DFT results

* tetragonal Ge2 Sc2 Zn1 (space group No. 127): r2SCAN volume 18 Å³/atom
* tilasite (CaMg(AsO4)F): r2SCANh volume 12 Å³/atom; vs experiment: volume 12.11 Å³/atom (diffraction)
* monoclinic Mg1 O10 V4 (space group No. 11): r2SCAN volume 12 Å³/atom
* orthorhombic As3 Rh4 Sr1 (space group No. 62): r2SCAN volume 18 Å³/atom
* monoclinic Ca1 Nb2 O8 Th1 (space group No. 5): r2SCAN volume 13 Å³/atom
* orthorhombic neodymium tritelluride (NdTe3) (space group No. 63): r2SCAN volume 32 Å³/atom; vs experiment: NdTe3 (Ama2): volume 30.64 Å³/atom (diffraction)
* tetragonal Bi31 Co1 O32 Se16 (space group No. 99): r2SCAN volume 19 Å³/atom
* Ca2TiWO6 (space group P21/c): r2SCANh volume 11 Å³/atom
* monoclinic O2 Sn1 Zn1 (space group No. 12): r2SCAN volume 15 Å³/atom
* MgSnSb2 (space group I-42d): r2SCAN volume 35 Å³/atom
* Bi4As2Se3 (space group P-3m1): r2SCAN volume 29 Å³/atom
* monoclinic In5 Rh2 Sc4 (space group No. 10): r2SCAN volume 21 Å³/atom
* rock salt tantalum(IV) carbide (space group No. 225), no spin: r2SCAN volume 11 Å³/atom; vs experiment: TaC (Fm-3m): volume 11.04 Å³/atom (diffraction)
* trigonal Ba5 Cr5 O14 (space group No. 164): r2SCAN volume 14 Å³/atom
* monoclinic Sb1 Se1 Te1 (space group No. 12): optB86b-vdW volume 30 Å³/atom
* tetragonal Ag1 Cu1 Ge1 Hg1 Te4 (space group No. 82): r2SCAN volume 30 Å³/atom